First-principles data

orthorhombic AuNb(100) surface (No. 67), 5.4 Å thick film / r2SCAN+D3(BJ) / mean density of states in a window of roughly ±0.2 eV centred on EF: 0.697 states/eV per atom
trigonal ordered ZrS0.5Se1.25Te0.25 (No. 156), substitutional Sb on the Te site (Sb_Te), 1 of 4 replaced / HSE06+D3(BJ) / mean density of states in a window of roughly ±0.4 eV centred on EF: 0.112 states/eV per atom
tetragonal Sc4Y(110) surface (No. 139), 9.3 Å thick film / PBEsol / electron work function: 2.87 eV
rhombohedral Np2NSb (No. 166) / PBEsol (remark: without LO-TO splitting) / highest Γ-point phonon frequency: 396 cm-1
monoclinic ordered Mg4AuCu2Al0.5Ga0.5 (No. 10) / PBEsol / mean density of states in a window of roughly ±0.4 eV centred on EF: 0.296 states/eV per atom
orthorhombic SnZrS4(110) surface (No. 74), 7.7 Å thick film / MACE-MPA-0 (machine-learned potential) / surface formation energy: 0.36 J m⁻²
HfNb2N (P4/nmm), (100) surface, 9.7 Å film / LDA (remark: doubtful: it includes the strain energy of another functional's geometry) / surface formation energy: 2.68 J m⁻²
tetragonal Sr2SnO4 (strontium orthostannate) (No. 138), substitutional Ge on the Sn site (Ge_Sn), 1 of 4 replaced / HSE06 / substitution energy: -0.15 eV
tetragonal Au4Ca5Ge(110) surface (No. 123), 7.5 Å thick film / r2SCAN / surface formation energy: 0.69 J m⁻²
Cu3PSe4 (Pmn21, #31), boron substitutional on copper (site 1 of 2), 1 in 12 / HSEsol / calculated width of the largest electronic gap close to EF: 0.500 eV / calculated electronic gap between occupied and empty levels: 0.500 eV [lab value: undoped Cu3PSe4 (Pmn21): band gap = 1.35 eV (optical band gap)]
Pt3TeS4Se, neutral Te-on-Se antisite in a sheet, 36-atom cell / r2SCAN+rVV10 (remark: doubtful) / E_vac − E_CBM: 4.01 eV
hexagonal RuNbSi (No. 189) / HSE06 / calculated electronic band gap: 0.00 eV [lab value: RuNbSi (TiFeSi type, oI36, Ima2): band gap = 0 eV (a metal, no gap)]
tetragonal Pt4Rh(110) surface (No. 87), 4.4 Å thick film / r2SCAN / electron work function: 5.57 eV
orthorhombic ordered Mg0.2Cd0.4Hg0.4S(100) surface (No. 44), 6.2 Å thick film / r2SCAN / mean nearest-neighbour distance: 2.472 Å / slab thickness d between the centres of the outermost atoms: 4.547 Å / minimum distance between any two atoms: 2.376 Å
Y4SiAs2Se (I-4m2), (100) surface, 5.7 Å film / r2SCAN / mean density of states in a window of roughly ±0.2 eV centred on EF: 0.070 states/eV per atom
VAu3 (P4/nmm), (100) surface, 4.7 Å film / PBEsol / mean density of states in a window of roughly ±0.2 eV centred on EF: 0.338 states/eV per atom